DFT results

Task: estimate the DFT (PBEsol) result for the (0 0 1) surface plane of marcasite iron ditelluride (9.6 Å slab).
Answer: work function 4.68 eV

Task: estimate the PBE+D3(BJ) result for a neutral vacant N site (Va_{N}) in zirconium nitride bromide (ZrNBr) (Pmmn, orthorhombic) (24-atom cell, chemical potentials of the pure elements).
Answer: formation energy 3.75 eV

Task: estimate the PET-OMat-S (machine-learned potential) result for CoPtGeSi (P2_1, monoclinic) (remark: without LO-TO splitting).
Answer: highest zone-center phonon 375 cm⁻¹

Task: estimate the DFT (PBE) result for ordered Rb0.25Na0.75O3 (I-42m, tetragonal).
Answer: density 2.478 g/cm³, mean distance to the nearest neighbour 1.686 Å, lattice constant a 8.337 Å, lattice constant c 6.679 Å, mean distance from Na to its 8 nearest neighbours 2.651 Å and mean distance from Rb to its 8 nearest neighbours 3.024 Å

Q: What does DFT (PBE) give for the (10-10) surface plane of NiAs-type vanadium phosphide (P6_3/mmc, hexagonal) (10.9 Å slab)?
A: The surface energy is 1.62 J/m².

Q: What does DFT (PBE) give for the (1 0 0) surface plane of GaAl2Sb2As (Imm2, orthorhombic) (4.3 Å slab)?
A: The ionization energy is 5.18 eV.

Task: estimate the r2SCAN meta-GGA result for a substitutional Si impurity at the Al site (Si_{Al}) in L10 titanium aluminide (1 of 16 replaced).
Answer: density of states within about 0.4 eV of the Fermi level 0.760 states/eV per atom

Q: What does PET-OMAD-S (machine-learned potential) give for ZrHfN2 (P4/mmm)?
A: The volume is 11.6 Å³ per atom.

Q: What does PBE+D3 give for InGa2Al2As5 (Cm, monoclinic)?
A: The electron effective mass is 0.04 electron masses.

Q: What does DFT (PBE) give for the (0 1 0) surface plane of TiW (Cmmm, orthorhombic) (6.8 Å slab)?
A: The density of states within about 0.2 eV of the Fermi level is 1.630 states/eV per atom.

Q: What does r2SCAN meta-GGA give for cupric oxide (CuO) (P4_2/mmc, tetragonal)?
A: The volume is 10.7 Å³ per atom.
In experiments on CuO (C2/c), the volume is 10.13 Å³/atom (diffraction).

Q: What does DFT (PBE) give for Pd8SbI (P-4, tetragonal)?
A: The density of states within about 0.4 eV of the Fermi level is 0.522 states/eV per atom.

Q: What does DFT-LDA give for the (010) surface of PdNiGeSi (P21/m) (6.9 Å film)?
A: The work function is 4.74 eV.

Q: What does r2SCAN meta-GGA give for the (1 0 1) surface plane of LaFeSi (P4/nmm, tetragonal) (10.5 Å slab) (remark: doubtful)?
A: The density of states within about 0.2 eV of the Fermi level is 0.780 states/eV per atom.

Task: estimate the DFT (PBE) result for the (10-10) surface plane of diniobium carbide (Nb2C) (P-3m1, trigonal) (13.6 Å slab).
Answer: work function 3.25 eV

Task: estimate the WC result for a neutral interstitial H atom (H_{i}) in IGZO (InGaZnO4) (R3m, rhombohedral) (28-atom cell, chemical potentials of the pure elements).
Answer: formation energy 0.75 eV

Q: What does MACE-MPA-0 (machine-learned potential) give for NiAsP (Pca2_1, orthorhombic) (remark: without LO-TO splitting)?
A: The highest zone-center phonon is 329 cm⁻¹.

Q: What does DFT (PBE) give for a neutral vacant C site (Va_{C}) in Si2Ge5C (P3m1, trigonal) (periodic cell with 32 atoms)?
A: The density of states within about 0.4 eV of the Fermi level is 0.145 states/eV per atom.

Task: estimate the DFT (PBE) result for a neutral vacant Zr site (Va_{Zr}) in a sheet of Hf2ZrS6 (periodic cell with 36 atoms).
Answer: ionization energy 6.36 eV

Q: What does PET-MAD-S 1.6 (machine-learned potential) give for WGeSi (Cm, monoclinic)?
A: The shear modulus (Hill average) is 153.7 GPa, the Young's modulus (Hill average) is 362.9 GPa and the Poisson's ratio (Hill average) is 0.181.

Q: What does LAK give for NiN2O6 (Pa-3, cubic)?
A: The largest spin moment on one atom is 1.726 μB.

Q: What does DFT (PBEsol) give for the (1 1 0) surface plane of Fe2CoCu (Pmmm, orthorhombic) (6.2 Å slab) (remark: doubtful: it includes the strain energy of another functional's geometry)?
A: The surface energy is 2.62 J/m².

Q: What does HSE06@PBE give for the (100) surface of InGa2PAs2 (Imm2) (8.1 Å film)?
A: The ionization energy is 5.49 eV.

Q: What does r2SCAN meta-GGA give for the (11-20) surface plane of ordered In0.5Ga0.5As (P3m1, trigonal) (6.3 Å slab)?
A: The theoretical smallest direct gap is 1.540 eV.
In the lab, In0.5Ga0.5As (alloy, F-43m) shows a band gap of 0.72 eV (polycrystal, 300 K, direct, n = 5e16 to 2.5e18 cm-3, photoconductivity).

Task: estimate the DFT (PBEsol) result for the (1 0 0) surface plane of Hf4CP4 (I4/mmm, tetragonal) (9.1 Å slab).
Answer: ionization energy 4.51 eV

Q: What does DFT (PBEsol) give for the (1 1 0) surface plane of Pd2LiBi (P4/mmm, tetragonal) (9.7 Å slab)?
A: The work function is 3.97 eV.

Task: estimate the HSE06@PBE result for a sheet of β-GaSe (P63/mmc) (2 layers).
Answer: ionization energy 5.88 eV
In experiments on GaSe (P-6m2), the ionisation energy is 5.4 eV (ultraviolet photoemission in ultrahigh vacuum).

Task: estimate the DFT (PBEsol) result for GaAlNP (Pm, monoclinic).
Answer: lattice constant a 5.813 Å, lattice constant b 3.474 Å and lattice constant c 6.034 Å

Q: What does WC give for the (11-20) surface of Al2AsSb (R3m) (10.4 Å film) (remark: doubtful: it includes the strain energy of another functional's geometry)?
A: The surface energy is 0.63 J/m².

Task: estimate the MACE-MPA-0 (machine-learned potential) result for a neutral vacant Si site (Va_{Si}) (site 6 of 6) in ordered Si0.5Ge0.5 (Cm, monoclinic) (silicon-rich, 36 atoms/cell).
Answer: formation energy 2.24 eV

Q: What does DFT (PBEsol) give for the (0 1 0) surface plane of CoWP (Pnma, orthorhombic) (3.8 Å slab)?
A: The work function is 4.63 eV.

Task: estimate the MACE-MPA-0 (machine-learned potential) result for Al2Ga2MgZnO8 (Imm2, orthorhombic).
Answer: transverse speed of sound in a polycrystal 4.186 km/s and elastic Debye temperature 640.2 K